Simulation summary

At the r2SCAN level, F$_3$HgNa (R3c, no. 161) shows a mean atomic volume of 14.6 A^3/atom. At the PBEsol level, CuPt$_{12}$Re$_3$ (P4/mmm, no. 123) shows a mean atomic volume of 14.7 A^3/atom. At the rigid-ion Morse (force field) level, K2NiF4-type dicalcium germanate (+1.5% isotropic strain within the (001) plane) shows a mean atomic volume of 11.9 A^3/atom. Measurements on unstrained Ca2GeO4 (Pnma) find a volume of 14.46 Å³/atom (295 K, diffraction). At the r2SCAN+rVV10 level, O$_6$ThTiZr (Cm, no. 8) shows a mean atomic volume of 13.7 A^3/atom. According to EAM (force field), Al$_7$Cu$_5$ (Amm2, no. 38) has a mean atomic volume of 14.9 A^3/atom. At the PBEsol level, double perovskite Ba$_2$LuO$_6$Ru shows a mean atomic volume of 13.9 A^3/atom. As measured, Ba2LuO6Ru (Fm-3m) has a volume of 14.15 Å³/atom (diffraction). At the MEAM (force field) level, CoFe4Ni3 (C2) shows a mean atomic volume of 11.5 A^3/atom. At the AM05 level, SrBaO4 (C2/m) shows a mean atomic volume of 15.1 A^3/atom. At the PBEsol level, Ni$_5$Ru$_3$ (Cmmm, no. 65) shows a mean atomic volume of 11.5 A^3/atom. According to r2SCAN+D3(BJ), TaW2MoSe8 (Imm2) has a mean atomic volume of 20.8 A^3/atom. According to CHGNet 0.3.0 (machine-learned potential), CrBi4Te7 (C2/m) (+0.8% biaxial strain in the (010) plane) has a mean atomic volume of 33.2 A^3/atom. At the MACE-MPA-0+D3(BJ) (machine-learned potential) level, CuNbO$_3$ (P2$_1$/c, no. 14) shows a mean atomic volume of 11.4 A^3/atom. In the lab, CuNbO3 (C2/m) shows a volume of 13.54 Å³/atom (diffraction). At the EAM (force field) level, Co$_4$Ti$_5$W (P4/mmm, no. 123) (pressurized to 10 GPa) shows a mean atomic volume of 13.9 A^3/atom. According to LDA, AuF$_6$GaNa$_2$ (C2/m, no. 12) has a mean atomic volume of 12.9 A^3/atom. At the MS-B86bl level, tetragonal RuTa (pressurized to 4 GPa) shows a mean atomic volume of 15.4 A^3/atom. Experimentally, RuTa (P4/mmm) at ambient pressure has a volume of 15.79 Å³/atom (diffraction). According to r2SCAN, Li2PbSnS2Se2 (P2) (+1.5% biaxial strain in the (001) plane) has a mean atomic volume of 24.5 A^3/atom. At the rev-vdW-DF2 level, CuAsS4 (C2/m) shows a mean atomic volume of 18.4 A^3/atom. According to r2SCAN+rVV10, MAX-phase InNZr$_2$ (+1.6% isotropic strain within the (0001) plane) has a mean atomic volume of 17.7 A^3/atom. At the PBEsol level, Cu$_2$MoPt$_3$ (P4/mmm, no. 123) (+0.5% isotropic strain within the (001) plane) shows a mean atomic volume of 13.8 A^3/atom. According to r2SCAN, CaI$_4$K$_2$ (C2/m, no. 12) has a mean atomic volume of 42.5 A^3/atom. According to HSE06+D3, Br$_2$ISi (C2/m, no. 12) has a mean atomic volume of 40.8 A^3/atom. At the PBEsol level, Al$_8$Cu$_3$NiRu$_4$ (Amm2, no. 38) shows a mean atomic volume of 12.9 A^3/atom. At the vdW-DF3-opt1 level, HgMg$_2$S$_2$Te (P3m1, no. 156) (-0.5% strain applied along the [0001] axis) shows a mean atomic volume of 26.6 A^3/atom. At the HSE06 level, As$_4$Ga$_3$In$_4$P$_3$ (R3m, no. 160) (pressurized to 3 GPa) shows a mean atomic volume of 24.0 A^3/atom.